When demicheleite-(Br) (BiSBr) (space group Pnma) is calculated with revPBE (remark: it relaxed far from the starting structure), the average volume per atom is 41 Å³ per atom. Experimentally, it has a volume of 26.00 Å³/atom (diffraction).

We ran DFT-LDA on La2Ti2O7 (space group P21) and found that its a-axis length is 7.696 Å, its b is 5.459 Å, its length of lattice vector c is 12.843 Å and its β angle is 98.64 °. Experimentally, La2Ti2O7 (P21) has a = 7.81, b = 5.55, c = 13.02 Å (X-ray diffraction, on the paper's own axes).

When Co2B (space group I4/mcm) is calculated with r2SCAN+rVV10, the binding energy per atom relative to free atoms is 5.62 eV/atom.

We ran HSE06 hybrid DFT on Tl₄Ta₂S₁₁ (space group P1̄) and found that its enthalpy of formation is -0.6 eV/atom.

When PdIn (space group Pm3̄m) is calculated with BLYP, the average volume per atom is 19 Å³ per atom.

We ran MS2 on cubic BP and found that its ν_TO(Γ) is 847 cm^-1. In experiments on it, the zone-centre TO phonon is 101.7 meV (zincblende, 300 K).

We ran HSE06 hybrid DFT on rock-salt TiN (space group Fm-3m) and found that its compression modulus is 314 GPa. Experimentally, it has a bulk modulus of 325 GPa (cubic).

When rock-salt CrN (space group Fm3̄m) is calculated with r2SCAN0, the ν_TO(Γ) is 446 cm^-1.

When Na₂Be₄(B₂O₅)(BO₃)₂ (space group P1) is calculated with HSE06+D3, the average volume per atom is 9 Å³ per atom.

When 1:2 ordered perovskite Ba₃MgNb₂O₉ is calculated with HSE06+D3, the a-axis length is 5.712 Å and the length of lattice vector c is 7.013 Å. As measured, it has a = 5.776, c = 7.089 Å (perovskite, ceramic).

When K2Ca(CO3)2 (space group R-3m) is calculated with PET-MAD, Reuss's bound at 300 K, on a structure that the potential relaxed and DFT didn't, the compression modulus is 42 GPa. Experimentally, it has a bulk modulus of 48.8 GPa (single crystal, 298 K, single-crystal synchrotron XRD in helium to 6 GPa).

We ran vdW-DF-cx on W₅B₂₁ (space group P6₃/m) (remark: in the model cell's axes, which needn't be the real crystal's) and found that its elastic modulus C11 is 610 GPa, its elastic modulus C12 is 112 GPa, its elastic modulus C13 is 150 GPa, its elastic modulus C33 is 535 GPa, its elastic modulus C44 is 260 GPa and its elastic modulus C66 is 249 GPa.

We ran rVV10 on V₆O₁₃ (space group C2/m) and found that its a-axis length is 11.999 Å, its b is 3.694 Å, its length of lattice vector c is 10.250 Å and its β angle is 100.76 °. Experimentally, V6O13 (C2/m) has a = 11.922, b = 3.68, c = 10.138 Å (on the paper's own axes).

When sphalerite-type CdSe is calculated with MS2, the a-axis length is 6.110 Å. As measured, it has a = 6.05 Å (β (cubic)).

When InAs (on the r2SCAN+rVV10 structure) is calculated with G0W0@r2SCAN, the calculated energy band gap is 0.4 eV. When it is measured, the band gap is 0.35 eV (zincblende, 300 K).

When inverse Heusler Fe₂CoSi (space group F4̄3m) is calculated with revPBE, the a-axis length is 5.635 Å. Measurements on it find a = 5.64 Å (polycrystal, 295 K, powder X-ray diffraction).

We ran B3LYP on Ba3Er2P4S16 (space group Pbcn) (on the r2SCAN structure) (remark: 4f levels left out) and found that its calculated smallest direct gap is 3.82 eV.

When delafossite CuAlO₂ (space group R3̄m) (on the r2SCAN structure) is calculated with r2SCAN with independent particles and HSE06's gap, where absorption reaches 1 per μm (remark: by direct transitions alone, 0.49 eV above the indirect gap), the calculated optical gap E_opt is 3.98 eV.

When gadolinium orthoferrite (GdFeO₃) is calculated with PBE+D3, the elastic modulus C33 is 261 GPa, the elastic modulus C44 is 78.7 GPa and the elastic modulus C66 is 103 GPa.

We ran r2SCAN-L on D022 VNi3 (space group I4/mmm) and found that its spin moment of vanadium is 0.00 μB and its spin moment of nickel is 0.00 μB.

We ran revPBE on cubic SrTiO3 (space group Pm-3m) and found that its a-axis length is 3.962 Å. In experiments on it, a = 3.905 Å (perovskite, 298 K).

When orthorhombic SmAlO₃ is calculated with r2SCAN+D3, the elastic modulus C33 is 417 GPa, the elastic modulus C44 is 154 GPa and the elastic modulus C66 is 150 GPa.

When spinel HgCr₂S₄ is calculated with HSE06 hybrid DFT, the calculated smallest direct gap is 1.16 eV. In experiments on it, the optical gap is 1.4 eV (spinel, 298 K).

When K₃Cu₃Th₂S₇ (space group Cmcm) is calculated with revTPSS, the a-axis length is 4.030 Å, the b is 14.380 Å and the length of lattice vector c is 24.418 Å.

When B2 CoAl (space group Pm3̄m) is calculated with r2SCAN+rVV10, the average volume per atom is 11 Å³ per atom.

When La3Si2 (space group P4/mbm) is calculated with r2SCANh, the average volume per atom is 28 Å³ per atom.

When Sr₂CaWO₆ (space group P2₁/c) (on the r2SCAN structure) is calculated with DD-r2SCANH with spin-orbit coupling, the calculated smallest direct gap is 5.69 eV. As measured, it has an optical gap of 3.6 eV (at room temperature, from the onset of optical absorption).

We ran DFT (PBEsol) on chalcostibite CuSbS2 (space group Pnma) and found that its average volume per atom is 20 Å³ per atom. In the lab, CuSbS2 (Pnma) shows a volume of 20.70 Å³/atom (diffraction).

When YNiSb (space group F4̄3m) is calculated with r2SCAN, corrected for spin-orbit coupling, the calculated energy band gap is 0.4 eV.

When scheelite-type LiGdF₄ is calculated with revPBE, the high-frequency dielectric constant is 2.37.

We ran optB86b-vdW on tetragonal TlS (space group I4/mcm) and found that its a-axis length is 7.774 Å and its length of lattice vector c is 6.896 Å. Measurements on it find a = 7.787, c = 6.807 Å (synthetic).

When Ba2EuSbO6 (space group Fm-3m) is calculated with r2SCAN+rVV10, the spin moment of europium is 5.89 μB.